Task: estimate the DFT (r2SCAN) result for monoclinic V₃Se₄ (C2/m) (at T = 600 K).
Answer: κ_L,a 3.2 W/m·K, lattice thermal conductivity along [010] 4.1 W/m·K and lattice thermal conductivity along the c axis 3.2 W/m·K

Q: What does r²SCAN+rVV10 give for orthorhombic Rb₃AsSe₄ (Pnma) (at T = 300 K)?
A: The lattice thermal conductivity κ_L is 0.37 W/m·K, the isotopically pure lattice thermal conductivity is 0.37 W/m·K, the lattice thermal conductivity κ_L for 100 nm grains is 0.33 W/m·K, the lattice thermal diffusivity is 0.31 mm²/s, the volumetric specific heat at constant volume is 1.18 MJ/(m³ K) and the specific-heat-weighted anharmonic phonon linewidth in percent of frequency is 5.2.

Task: estimate the r²SCAN+rVV10 result for rhombohedral GST-124 (R3m) (at T = 300 K).
Answer: κ_L,a 1.8 W/m·K, lattice thermal conductivity along [010] 1.8 W/m·K and lattice thermal conductivity along the c axis 0.41 W/m·K
In experiments on GeSb2Te4 (alloy, R-3m), the thermal conductivity is 1.4 W/(m K) (in the basal plane, 300 K, less the electrons' part, total conductivity less Wiedemann-Franz electronic part) and the thermal conductivity is 0.4 W/(m K) (along c, 300 K, less the electrons' part, total conductivity less Wiedemann-Franz electronic part).

Q: What does DFT (r2SCAN) give for tetragonal SnPtO₄ (I4₁md) (at T = 600 K)?
A: The lattice thermal conductivity κ_L is 8.2 W/m·K, the isotopically pure lattice thermal conductivity is 8.3 W/m·K, the lattice thermal conductivity κ_L for 100 nm grains is 6.3 W/m·K, the lattice thermal diffusivity is 2.5 mm²/s, the volumetric specific heat at constant volume is 3.28 MJ/(m³ K) and the specific-heat-weighted anharmonic phonon linewidth in percent of frequency is 2.4.

Task: estimate the DFT (r2SCAN) result for triclinic SnZnCu₂SeS₃ (P1) (at T = 300 K).
Answer: κ_L,a 8.2 W/m·K, lattice thermal conductivity along [010] 7.4 W/m·K and lattice thermal conductivity along the c axis 8.1 W/m·K

Q: What does DFT (r2SCAN) give for tetragonal InPt₂Zr₂Sb (I-42d) (at T = 300 K)?
A: The lattice thermal conductivity κ_L is 13 W/m·K, the isotopically pure lattice thermal conductivity is 13 W/m·K, the lattice thermal conductivity κ_L for 100 nm grains is 7.1 W/m·K, the lattice thermal diffusivity is 7.1 mm²/s, the volumetric specific heat at constant volume is 1.83 MJ/(m³ K) and the specific-heat-weighted anharmonic phonon linewidth in percent of frequency is 0.40.

Q: What does DFT (r2SCAN) give for Sr2Cu3O4Br2 (I4/mmm) (at 600 K)?
A: The κ_L,a is 2.4 W/m·K, the lattice thermal conductivity along [010] is 2.4 W/m·K and the lattice thermal conductivity along the c axis is 0.71 W/m·K.

Q: What does DFT (r2SCAN) give for RbK2Zn2F7 (I4/mmm) (at 300 K)?
A: The lattice thermal conductivity κ_L is 2.1 W/m·K, the isotopically pure lattice thermal conductivity is 2.1 W/m·K, the lattice thermal conductivity κ_L for 100 nm grains is 1.8 W/m·K, the lattice thermal diffusivity is 0.82 mm²/s, the volumetric specific heat at constant volume is 2.56 MJ/(m³ K) and the specific-heat-weighted anharmonic phonon linewidth in percent of frequency is 6.0.

Q: What does r²SCAN+U give for monoclinic MnCa₂GeO₆ (P2₁/c) (at T = 600 K)?
A: The lattice thermal conductivity κ_L is 4.1 W/m·K, the isotopically pure lattice thermal conductivity is 4.1 W/m·K, the lattice thermal conductivity κ_L for 100 nm grains is 3.5 W/m·K, the lattice thermal diffusivity is 1.1 mm²/s, the volumetric specific heat at constant volume is 3.71 MJ/(m³ K) and the specific-heat-weighted anharmonic phonon linewidth in percent of frequency is 4.6.

Task: estimate the r²SCAN+rVV10 result for monoclinic PaAg₂Cs₂Te₄ (C2/m) (at T = 300 K).
Answer: lattice thermal conductivity κ_L 0.55 W/m·K, isotopically pure lattice thermal conductivity 0.55 W/m·K, lattice thermal conductivity κ_L for 100 nm grains 0.45 W/m·K, lattice thermal diffusivity 0.48 mm²/s, volumetric specific heat at constant volume 1.15 MJ/(m³ K) and specific-heat-weighted anharmonic phonon linewidth in percent of frequency 5.5

Task: estimate the r²SCAN+rVV10 result for monoclinic AuCsS₃ (C2/c) (at T = 300 K).
Answer: κ_L,a 1.3 W/m·K, lattice thermal conductivity along [010] 0.43 W/m·K and lattice thermal conductivity along the c axis 0.90 W/m·K

Task: estimate the DFT (r2SCAN) result for AlH3 (Pnnm) (at 300 K).
Answer: lattice thermal conductivity κ_L 15 W/m·K, isotopically pure lattice thermal conductivity 15 W/m·K, lattice thermal conductivity κ_L for 100 nm grains 8.6 W/m·K, lattice thermal diffusivity 8.5 mm²/s, volumetric specific heat at constant volume 1.74 MJ/(m³ K) and specific-heat-weighted anharmonic phonon linewidth in percent of frequency 2.8